First-principles data

hexagonal WZnN2 (P63/mmc) | r²SCAN | modulus of rigidity (G) 126 GPa | Young's modulus 330 GPa
cubic SrF2 (Fm-3m) | HSE06 | computed E_g^dir 9.12 eV
EuTiO3 (Imma) | r²SCAN | magnetic moment per atom 0.00 μB per atom [experimental value: EuTiO3 (perovskite, slightly tetragonal at low temperature, I4/mcm): saturation moment per atom 1.346 μB (powder, SQUID magnetometry)]
cubic Be2V (Fd-3m) | r²SCAN | modulus of rigidity (G) 146.5 GPa | Young's modulus 337 GPa
orthorhombic Zn3La (Cmcm) | PBE | incompressibility 61 GPa
orthorhombic GaNaH4 (Ama2) | HSE06 | computed bandgap energy 6.08 eV
rhombohedral CrFe3O6 (R3) | r²SCAN | magnetic moment per atom 0.20 μB per atom
Mg2ScO2(BO3) (P2/m) | r²SCAN | formation energy per atom -3.15 eV per atom
monoclinic VFe2NiO6 (P21) | r²SCAN | formation energy per atom -1.84 eV per atom
monoclinic IrTeI (P21/m) | r²SCAN+D3 | mean atomic volume 27.9 Å3/atom
WSe2 (R3m) | PBE | computed E_g^dir 1.55 eV [experimental value: WSe2 (2H, P63/mmc): smallest direct gap 1.71 eV (77 K, A exciton transition energy, exciton binding not added)]
Ac7B2N9 (P3) | r²SCAN | mean atomic volume 18.0 Å3/atom
triclinic Au2NaKO4 (P-1) | r²SCAN+rVV10 | computed E_g^dir 1.91 eV
Y3Pt (Pnma) | r²SCAN | largest atom-resolved magnetic moment 0.06 Bohr magnetons | saturation magnetisation μ_0M_s 0.06 T | Fermi-level spin polarization magnitude 15 % | energy by which FM order is favored over the best competing order 8 meV per magnetic atom
orthorhombic InEuLiS3 (Cmcm) | r²SCAN+rVV10 | mean atomic volume 21.6 Å3/atom
Y2MgGa2 (P4/mbm) | r²SCAN | formation energy per atom -0.64 eV per atom